Calculated properties

Within rVV10, 1T-TaS2 (remark: without LO-TO splitting) is found to have a highest-frequency Γ mode without LO–TO splitting of 359 cm⁻¹. When TaS2 (2H, P63/mmc) is measured, the highest zone-centre phonon is 400 cm⁻¹ (Raman spectroscopy).
Within WC, rhombohedral Ni3Zn3Ga (R-3m, rhombohedral) (remark: doubtful) is found to have a DOS within ~0.2 eV of E_F of 0.345 states/eV per atom.
Within HISS, rhombohedral CsOsF6 (R-3m, rhombohedral) (remark: doubtful) is found to have a harmonic mean of the directional hole effective masses of 8.376 m_e.
monoclinic As2Se3 (C2/m, monoclinic) (-1.5% uniaxial strain along [010], other dimensions held) was studied in HSE06+D3(BJ), where its theoretical electronic band gap equals 0.84 eV. Experiment gives unstrained As2Se3 (amorphous) an optical gap of 1.7 eV (optical absorption edge).
tetragonal Ca2IrZnC (P4/mmm, tetragonal) was studied in SOGGA (remark: without LO-TO splitting), where its highest-frequency Γ mode without LO–TO splitting equals 823 cm⁻¹.
Within r²SCAN, monoclinic CdHg3Te3Se (Cm, monoclinic) is found to have a mean separation ⟨d⟩ between selenium and its 4 closest neighbors of 2.698 Å and a mean separation ⟨d⟩ between tellurium and its 4 closest neighbors of 2.838 Å.
Within HSE, tetragonal InGa2Zn (P4/mmm, tetragonal) (on the lattice of InGa2Sn) is found to have a theoretical electronic band gap of 0.00 eV.
Within WC, tetragonal Fe5Ni (P4/mmm, tetragonal) (+3% uniaxial strain along [001]) (remark: not the ground state) is found to have a DOS within ~0.2 eV of E_F of 0.852 states/eV per atom, a DOS spin polarization near E_F of -22.25 % and a highest spin moment of any atom of 2.481 Bohr magnetons.
B2 TiCo (+3% biaxial strain in the (110) plane) was studied in PET-OMat-S (machine-learned potential), where its ΔE vs. the undeformed cell equals 17.12 meV per atom and its average in-plane stress (σ_xx + σ_yy)/2 (tensile > 0) equals 6.624 GPa.
Within PET-OMAD-S (machine-learned potential), tetragonal BiTeO (I4/mmm, tetragonal) is found to have a second-order elastic constant C44 of 2.72 GPa and an isotropic Poisson ratio (VRH) of 0.404.
Within HSE, trigonal NiCu3Al2 (P-3m1, trigonal) is found to have a DOS within ~0.2 eV of E_F of 0.369 states/eV per atom.
tetragonal TaSc2Ru3 (P4/mmm, tetragonal) was studied in LDA, where its E_form equals -0.60 eV per atom.
Within r²SCAN, cubic BaSrZnMoO6 (F-43m, cubic) is found to have a frequency of the lowest Γ-point optical mode (negative values denote imaginary frequencies) of -69.45 cm⁻¹.
Within EAM (force field), MgTaPt6 (Cmmm) is found to have a v_t (polycrystal) of 1.303 km s⁻¹ and a Debye temperature (elastic) of 175.5 K.
monoclinic Bi4SOSe2Cl4 (Cm, monoclinic) (+1.5% uniaxial strain along [001]) was studied in HSE06+D3(BJ), where its theoretical minimum direct energy gap equals 2.319 eV.
tetragonal NaLi2KI4 (I-42m, tetragonal) was studied in r²SCAN, where its mean atomic volume equals 41.8 Å^3/atom.
tetragonal WRh (P4/mmm, tetragonal) was studied in GGA-PBEsol, where its second-order elastic constant C13 equals 211.5 GPa, its second-order elastic constant C33 equals 539.5 GPa, its second-order elastic constant C44 equals 208.5 GPa, its direction-averaged ω_p equals 7.234 eV, its bare in-plane plasma frequency ω_p,ab equals 7.447 eV and its free-carrier plasma energy in the c direction equals 6.787 eV.
Within r²SCAN, trigonal SrZn2F6 (P-31m, trigonal) (+1% uniaxial strain along [1-100]) is found to have a ΔE vs. the undeformed cell of 0.259 meV per atom and an applied uniaxial stress (σ > 0 for tension) of 0.590 GPa.
Within WC, chalcopyrite ZnSiP2 (I-42d) is found to have an E_form of -0.32 eV per atom. In experiments on it, the formation enthalpy is -123.9 kJ/mol.
Within GGA-PBEsol, tetragonal CsMg4P2As (P4/mmm, tetragonal) (remark: doubtful) is found to have a total (electronic + ionic) dielectric constant of 13.8.
orthorhombic Ru2AgCu3 (Amm2, orthorhombic) (at 1.5 GPa) was studied in r²SCAN, where its distance from Ru to its farthest first-shell neighbor equals 2.863 Å and its ΔV/V_0 equals -0.798 %.
orthorhombic VMn2Cd (Cmmm, orthorhombic) was studied in r2SCAN+rVV10 (remark: doubtful), where its DOS within ~0.4 eV of E_F equals 0.418 states/eV per atom, its DOS spin polarization near E_F equals 3.37 % and its highest spin moment of any atom equals 3.766 Bohr magnetons.
trigonal Pd2In3 (P-3m1, trigonal) (-2.4% uniaxial strain along [0001]) was studied in MACE-MPA-0 (machine-learned potential), where its mean atomic volume equals 20.4 Å^3/atom.
cubic Ba2AuP (Fm-3m, cubic) was studied in LDA, where its mean atomic volume equals 28.4 Å^3/atom.